{"compound": "Sn3SeS5", "space_group": "R3", "system": "-0.75% uniaxial strain parallel to [11-20]", "method": "HSE06+D3(BJ)", "remark": "without LO-TO splitting", "highest Γ-point phonon frequency [cm^-1]": 349}
{"compound": "ordered TaW0.5Mo0.5", "space_group": "F-43m", "method": "TM", "cell volume per atom [Å³/atom]": 17}
{"compound": "Ta2WSnTe8", "space_group": "P3m1", "method": "HSE06 hybrid DFT", "remark": "doubtful: it includes the strain energy of another functional's geometry", "heat of formation [eV/atom]": -0.2}
{"compound": "ScBiSb2Se2Te4", "space_group": "Pm", "method": "DD-RSH-CAM", "calculated electronic band gap [eV]": 0.9}
{"compound": "In6N5As", "space_group": "P31m", "method": "WC", "remark": "doubtful: it includes the strain energy of another functional's geometry", "heat of formation [eV/atom]": -0.1}
{"compound": "Ti2Ru4NiAl3", "space_group": "P4mm", "method": "DFT (PBEsol)", "lowest ω_opt(Γ) (< 0 if imaginary) [cm^-1]": 72.61, "phonon contribution to the basal-plane electrical resistivity at room temperature [uOhm cm]": 18.50, "ρ_ph(300 K) along c [uOhm cm]": 41.89, "λ_e-ph": 0.335, "mean free path l_e of conduction electrons at room temperature [nm]": 7.969}
{"compound": "LaAsS2", "space_group": "Cm", "method": "DFT (PBEsol)", "remark": "doubtful", "total (electronic + ionic) dielectric constant": 16}
{"compound": "Ba2SrCu6Ga3", "space_group": "C2/m", "method": "r2SCAN meta-GGA", "heat of formation [eV/atom]": -0.3}
{"compound": "Hf3Pt2SSe9", "space_group": "P3m1", "system": "-0.5% uniaxial strain parallel to [1-100]", "method": "rVV10", "cell volume per atom [Å³/atom]": 24}
{"compound": "Hg2MnZnS2Se2", "space_group": "P1", "system": "biaxially strained by -1.5% in the (001) plane", "method": "r2SCAN meta-GGA", "net spin moment [μ_B/atom]": 0.0}
{"compound": "Zr3IrNi2Zn3", "space_group": "P-62m", "method": "DFT-LDA", "heat of formation [eV/atom]": -0.5}
{"compound": "Na2HgSiS4", "space_group": "I-42m", "system": "-1.5% uniaxial strain parallel to [110]", "method": "r2SCAN meta-GGA", "lowest ω_opt(Γ) (< 0 if imaginary) [cm^-1]": 42.34}
{"compound": "YCo2B2", "space_group": "Fddd", "method": "r2SCAN+rVV10", "electronic DOS in a window of about ±0.2 eV centered on the Fermi energy [states/eV per atom]": 0.419}
{"compound": "Ag4Zn2Ge", "space_group": "Cmmm", "method": "DFT (PBEsol)", "cell volume per atom [Å³/atom]": 17}
{"compound": "LaTaSe4", "space_group": "Cmc21", "method": "r2SCAN meta-GGA", "remark": "doubtful", "hole effective mass (harmonic mean over directions) [m₀]": 0.793}
{"compound": "V2Ir3In", "space_group": "P4/mmm", "method": "MACE-MPA-0 (machine-learned potential)", "bulk elastic modulus [GPa]": 217}
{"compound": "alpha-Zn3V2O8", "method": "DD-r2SCANH", "calculated electronic band gap [eV]": 5.2, "experiment": "band gap = 2.96 eV (powder, UV-vis absorption edge with integrating sphere)"}
{"compound": "MoC", "space_group": "Cmcm", "method": "PBEsol+DMFT", "long-time d-shell moment in the paramagnet (maximum over sites) [Bohr magnetons]": 0.036, "largest instantaneous d-shell magnetic moment [Bohr magnetons]": 1.722, "ratio of the quasiparticle effective mass to the band mass": 1.081}
{"compound": "Y2Ag3", "space_group": "I4/mmm", "system": "using the Sc2Ag3 cell parameters", "method": "DFT (PBEsol)", "ρλ figure of merit for c-axis transport [10⁻¹⁶ Ω m²]": 13.43}
{"compound": "WTa", "space_group": "Fd-3m", "method": "r2SCAN meta-GGA", "electronic DOS in a window of about ±0.2 eV centered on the Fermi energy [states/eV per atom]": 0.711, "unscreened plasma energy averaged over polarisation directions [eV]": 7.890, "product of resistivity and electron mean free path, averaged over directions [10⁻¹⁶ Ω m²]": 6.422}
{"compound": "Nb2AuC", "space_group": "P63/mmc", "method": "PET-OMat-S (machine-learned potential)", "heat of formation [eV/atom]": -0.4}
{"compound": "W5Mo", "space_group": "P-3m1", "method": "DFT-LDA", "cell volume per atom [Å³/atom]": 15}
{"compound": "K2ThCl4IBr", "space_group": "Cm", "method": "r2SCAN+rVV10+SOC", "heat of formation [eV/atom]": -2.3}
{"compound": "InSb-I", "method": "HSE06 hybrid DFT", "calculated electronic band gap [eV]": 0.3, "experiment": "band gap = 0.18 eV (cubic, 300 K)"}
{"compound": "SrMgScPt2", "space_group": "I-4m2", "system": "using the SrMgTiPt2 cell parameters", "method": "BLYP", "calculated electronic band gap [eV]": 0.0}
{"compound": "In5P4Sb", "space_group": "Imm2", "method": "r2SCAN+D4", "calculated electronic band gap [eV]": 0.3}
{"compound": "ordered Cs1.5Rb0.5Te", "space_group": "P-4m2", "system": "(001) biaxial strain, ε_∥ = +1.5%, ε_⊥ = 0", "method": "DFT (PBEsol)", "lowest ω_opt(Γ) (< 0 if imaginary) [cm^-1]": 36.07, "average high-frequency dielectric constant": 3.589, "directionally averaged long-wavelength refractive index": 1.894, "birefringence Δn (n_e − n_o)": -0.004}
{"compound": "YRu2P2", "space_group": "I4/mmm", "method": "DFT (PBEsol)", "remark": "without LO-TO splitting", "highest Γ-point phonon frequency [cm^-1]": 437}
{"compound": "RbAuS", "space_group": "Cmcm", "system": "using the KAuS cell parameters", "method": "r2SCAN meta-GGA", "remark": "without LO-TO splitting", "highest Γ-point phonon frequency [cm^-1]": 337}
{"compound": "MgNb2O6", "space_group": "C2/m", "method": "r2SCAN meta-GGA", "hole effective mass (harmonic mean over directions) [m₀]": 2.386, "energy relative to the Pbcn phase [meV/atom]": 72.65}
{"compound": "RbTaSCl4", "space_group": "C2", "method": "r2SCAN+D3(BJ)", "remark": "without LO-TO splitting", "highest Γ-point phonon frequency [cm^-1]": 492}
{"compound": "Ti3C", "space_group": "R-3c", "system": "using the Ti3O cell parameters", "method": "HSE06 hybrid DFT", "electronic DOS in a window of about ±0.2 eV centered on the Fermi energy [states/eV per atom]": 0.357}